Calculated properties

When C7H7NO3S (P-1) is calculated with LDA, the theoretical band gap is 1.57 eV. We ran r2SCAN on BaPtP₆ (No. 12) and found that its theoretical band gap is 0.37 eV. We ran HLE17 on Cd3BeS2Te2 (Pm) (+1.5% biaxial strain in the (001) plane, other dimensions held) and found that its theoretical band gap is 1.20 eV. We ran PBEsol on SrLa₂SnO₆ (No. 148) and found that its theoretical band gap is 3.67 eV. We ran CAM-B3LYP on Sr₃CaZr₄O₁₂ (No. 111) and found that its theoretical band gap is 8.52 eV. We ran HSE06 on KBa₂O₆I (No. 225) and found that its theoretical band gap is 5.08 eV. When Hg₂Ge₂Sb₃P (No. 5) is calculated with PBEsol, the theoretical band gap is 0.00 eV. When V₄Mo₃Co (No. 123) is calculated with LDA, the theoretical band gap is 0.00 eV. When Ti2MoGe2 (P4/mbm) is calculated with HSEsol, the theoretical band gap is 0.00 eV. When MnInSi (No. 62) (lattice parameters set to MnAlSi values) is calculated with PBEsol, the theoretical band gap is 0.22 eV. We ran DD-RSH-CAM on indium niobate (No. 13) (-1% biaxial strain parallel to (001)) and found that its theoretical band gap is 5.89 eV. We ran LDA on Sn₇Ge₄C (No. 156) and found that its theoretical band gap is 0.00 eV. When Ga₃As₂Sb (No. 164) is calculated with HSE06, the theoretical band gap is 0.00 eV. When Ca₂Ag₈BiSb (No. 115) (+4.5% shear, axes [100] and [001]) is calculated with HISS, the theoretical band gap is 0.00 eV. We ran HISS on Sr₆LiMgIn₄ (No. 12) (uniaxial strain ε = -1% along [100]) and found that its theoretical band gap is 0.00 eV. When Fr₂NaLiSe₂ (No. 115) (uniaxial strain ε = -3% along [100]) is calculated with HSE06, the theoretical band gap is 2.64 eV. When LiCdPS₄ (No. 82) is calculated with HSE06, the theoretical band gap is 4.10 eV. When Ga₅ScN₆ (No. 25) (lattice parameters set to Ga₅AlN₆ values) is calculated with HSE06, the theoretical band gap is 3.59 eV. When La4Ag2PbGa (R-3m) is calculated with HSE06, the theoretical band gap is 0.00 eV. When La₆SiPb₂ (No. 38) is calculated with HSE06, the theoretical band gap is 0.00 eV. We ran HSE06 on Pd₇Tl (No. 225) (lattice parameters set to Pd₇Al values) and found that its theoretical band gap is 0.00 eV. When TaRhPtZn (No. 119) is calculated with PBEsol, the theoretical band gap is 0.00 eV. We ran PBEsol+DMFT on Ti2V2SiGe (I4mm) and found that its theoretical band gap is 0.00 eV. We ran r2SCAN on Cs₄AsI (No. 123) (P2/m ordering, 67% unlike pairs) (remark: doubtful: the gap is so narrow that the bands may be crossed or inverted) and found that its theoretical band gap is 0.02 eV. We ran HSE06 on CaIn₂SiO₆ (No. 9) ((001)-plane biaxial strain: -3.6%, cell clamped out of plane) and found that its theoretical band gap is 4.09 eV. When Sc₃ZrNi₂ (No. 123) is calculated with HSE06, the theoretical band gap is 0.00 eV. When IrAg₇ (No. 225) (under an applied pressure of 9 GPa) is calculated with LDA, the theoretical band gap is 0.00 eV. When AgAlS2 (Pna21) is calculated with DD-RSH-CAM, the theoretical band gap is 4.04 eV. In the lab, AgAlS2 (chalcopyrite, I-42d) shows a band gap of 3.13 eV. When Ca2CdPBi (Cmc21) (-0.75% uniaxial strain along [100]) is calculated with GW (G0W0 from r2SCAN), the theoretical band gap is 1.03 eV. We ran TM on Pt4Ni3PdAu4In4 (I4mm) and found that its theoretical band gap is 0.00 eV. We ran LDA on perfluoropentacene (No. 12) and found that its theoretical band gap is 2.13 eV. When C22F14 (P21/c) is measured, the band gap is 2.5 eV (film, 10 nm). When LuNb2Al4 (I4/mmm) is calculated with HISS, the theoretical band gap is 0.00 eV.